{"formula": "SO3", "sg": "P21/c", "xc": "DD-r2SCANH", "calculated largest gap near EF [eV]": 9.997, "calculated energy gap between occupied and unoccupied states [eV]": 9.997}
{"formula": "3R-AgInO2", "case": "substitutional Sb on the Ag site (Sb_Ag), site fraction 1/7", "xc": "HSE12", "remark": "doubtful", "calculated largest gap near EF [eV]": 1.067, "lab value": "undoped AgInO2 (R-3m): optical gap 1.9 eV (optical onset)"}
{"formula": "Ba3SrTa2O9", "sg": "P-3m1", "xc": "r2SCAN+SOC", "calculated largest gap near EF [eV]": 3.905, "calculated energy gap between occupied and unoccupied states [eV]": 3.905}
{"formula": "Al8P5As3", "sg": "Cm", "xc": "DFT (PBEsol)", "calculated largest gap near EF [eV]": 1.634, "calculated energy gap between occupied and unoccupied states [eV]": 1.634}
{"formula": "InPS2Se2", "sg": "P1", "case": "substitutional Cl on the S site (Cl_S) (site 1 of 2), site fraction 1/12", "xc": "DD-RSH-CAM", "calculated largest gap near EF [eV]": 2.024, "calculated energy gap between occupied and unoccupied states [eV]": 2.024, "net μ_spin per cell [Bohr magnetons]": 1, "max. atomic spin moment ms [Bohr magnetons]": 0.250}
{"formula": "LaVO4", "sg": "P21/c", "case": "substitutional Ru on the vanadium site (Ru_V), site fraction 1/4", "xc": "DD-r2SCANH", "calculated largest gap near EF [eV]": 3.137, "calculated energy gap between occupied and unoccupied states [eV]": 3.137, "net μ_spin per cell [Bohr magnetons]": 1, "max. atomic spin moment ms [Bohr magnetons]": 0.552, "lab value": "undoped LaVO4 (monoclinic monazite, P21/c): band gap 3.5 eV (powder)"}
{"formula": "SnGe6Si", "sg": "I-4", "case": "Ga substituting for Ge (site 3 of 3), 1 in 24", "xc": "hybrid DFT (HSE06)", "calculated largest gap near EF [eV]": 0.483, "calculated energy gap between occupied and unoccupied states [eV]": 0.000}
{"formula": "BaCu2SnS4", "sg": "P3121", "case": "substitutional Se on the S site (Se_S) (site 1 of 2), site fraction 1/12", "xc": "DD-r2SCANH", "calculated largest gap near EF [eV]": 1.631, "calculated energy gap between occupied and unoccupied states [eV]": 1.631, "lab value": "undoped BaCu2SnS4 (P3221): band gap 1.96 eV (powder)"}
{"formula": "2H-BaNiO3", "xc": "hybrid DFT (HSE06)", "calculated largest gap near EF [eV]": 3.330, "calculated energy gap between occupied and unoccupied states [eV]": 3.330}
{"formula": "CaSiO3-walstromite", "case": "substitutional Pb on the Si site (Pb_Si) (site 2 of 3), site fraction 1/6", "xc": "M05-2X", "calculated largest gap near EF [eV]": 7.661, "calculated energy gap between occupied and unoccupied states [eV]": 7.661}
{"formula": "In5Ga2As7", "sg": "P1", "case": "Ge substituting for As (site 7 of 7), 1 in 14", "xc": "r2SCAN+D3(BJ)-ATM", "calculated largest gap near EF [eV]": 0.250, "calculated energy gap between occupied and unoccupied states [eV]": 0.000}
{"formula": "CdHg2Zn5S8", "sg": "P3m1", "case": "Sb substituting for S (site 5 of 8), 1 in 24", "xc": "DFT (PBEsol)", "calculated largest gap near EF [eV]": 0.263, "calculated energy gap between occupied and unoccupied states [eV]": 0.000}
{"formula": "RbTlI2", "sg": "R3m", "xc": "M06-HF", "calculated largest gap near EF [eV]": 8.819, "calculated energy gap between occupied and unoccupied states [eV]": 8.819}
{"formula": "Ba2BiNbO6", "sg": "I4/m", "case": "neutral antisite Nb on the Bi sublattice (Nb_Bi), 40 atoms per supercell", "xc": "hybrid DFT (HSE06)", "calculated largest gap near EF [eV]": 1.447, "calculated energy gap between occupied and unoccupied states [eV]": 0.000, "net μ_spin per cell [Bohr magnetons]": 2, "max. atomic spin moment ms [Bohr magnetons]": 0.795, "lab value": "Ba2BiNbO6 (double perovskite, R-3): band gap 2.8 eV (film, 300 K, UV-vis-NIR absorption)"}
{"formula": "MgScCrS4", "sg": "Imma", "case": "substitutional Ti on the Sc site (Ti_Sc), site fraction 1/4", "xc": "TM", "calculated largest gap near EF [eV]": 0.857, "calculated energy gap between occupied and unoccupied states [eV]": 0.099}
{"formula": "scheelite-type BaMoO4", "xc": "RS-DDH", "calculated largest gap near EF [eV]": 6.646, "calculated energy gap between occupied and unoccupied states [eV]": 6.646, "lab value": "band gap 4.43 eV (Urbach fit of absorption edge)"}